trigonal SbVS4 (space group P3m1, No. 156), (0001) in-plane biaxial strain of -3% by PBE+D3(BJ) -> magnetic moment per atom 0.16 μ_B/atom
gamma-CuCl by GGA-PBEsol (remark: doubtful) -> Voigt–Reuss–Hill shear modulus 10.31 GPa, VRH Young's modulus 29.43 GPa, c11 75.34 GPa, c12 63.44 GPa, c44 14.89 GPa, ν_VRH 0.427 [measured: shear modulus = 8.9 GPa, Young's modulus = 24.8 GPa, C11 = 45.5 GPa (cubic), C12 = 36.3 GPa (sphalerite), C44 = 15.35 GPa (sphalerite), Poisson's ratio = 0.396 (zincblende, Hill average from single-crystal stiffnesses, ultrasonic pulse)]
Sr2HfTiO6 (space group Amm2), +0.75% biaxial strain in the (001) plane by MACE-MPA-0 (machine-learned potential) -> volume 13.6 Å³/atom
cubic VGe3 (space group Pm-3n, No. 223), +1.5% strain applied along the [111] axis by GGA-PBE -> magnetic moment per atom 0.39 μ_B/atom
rhombohedral ScInGa2O6 (space group R3, No. 146), (0001) in-plane biaxial strain of -0.75% by GGA-PBEsol -> energy relative to the unstrained structure 1.745 meV per atom, avg. in-plane stress (+ = tension) -2.948 GPa
hexagonal Ba4OBr6 (space group P6_3mc, No. 186) by PET-OMat-S (machine-learned potential) -> volume 35.2 Å³/atom
rhombohedral KTiPCl (space group R3m, No. 160) by MACE-MPA-0 (machine-learned potential) -> formation energy per atom -1.05 eV/atom
ordered TiSnS3.5Se0.5, sheet, uniaxial strain of +0.8% parallel to the shortest primitive vector by GGA-PBEsol -> average DOS within approximately ±0.2 eV of the Fermi level 0.156 states/eV per atom, 2D uniaxial stress σ (positive in tension) 0.467 N/m
Sc3AlN4 (space group Pm-3m) by PET-OMAD-S (machine-learned potential) -> longitudinal sound speed in the polycrystalline material 10.10 km/s, S-wave velocity of the polycrystalline material 6.247 km/s, Debye temperature from elastic constants 935.1 K
orthorhombic InBPSb (space group Pmm2, No. 25) by r2SCAN meta-GGA -> average DOS within approximately ±0.2 eV of the Fermi level 0.427 states/eV per atom, average v_F 6.927 10⁵ m/s
CuSnO3 (space group C2/m) by MACE-MPA-0 (machine-learned potential) -> Voigt–Reuss–Hill shear modulus 34.35 GPa, VRH Young's modulus 90.94 GPa, ν_VRH 0.324, longitudinal sound speed in the polycrystalline material 4.802 km/s, S-wave velocity of the polycrystalline material 2.452 km/s, Debye temperature from elastic constants 344.5 K
tetragonal Co2Ni3Si10 (space group I4/mmm, No. 139) by GGA-PBEsol -> volume 12.7 Å³/atom
rhombohedral CdZn2In2O6 (space group R3m, No. 160), (11-20) biaxial strain, ε_∥ = +1.6%, ε_⊥ = 0 by GGA-PBEsol -> avg. in-plane stress (+ = tension) 4.417 GPa
alpha-NaOH (space group Cmcm) by SevenNet-0 (machine-learned potential) -> volume 11.3 Å³/atom [measured: NaOH (P21/m): volume = 10.98 Å³/atom (diffraction)]
Li4TiO4 (space group Cmcm) by HSE03 -> calculated band gap E_g 6.08 eV
monoclinic ordered Sc0.25Ga0.25Al0.5N (space group Cm, No. 8) by MACE-MPA-0 (machine-learned potential) (remark: without LO-TO splitting) -> highest phonon wavenumber at q = 0 (without LO–TO splitting) 683 cm-1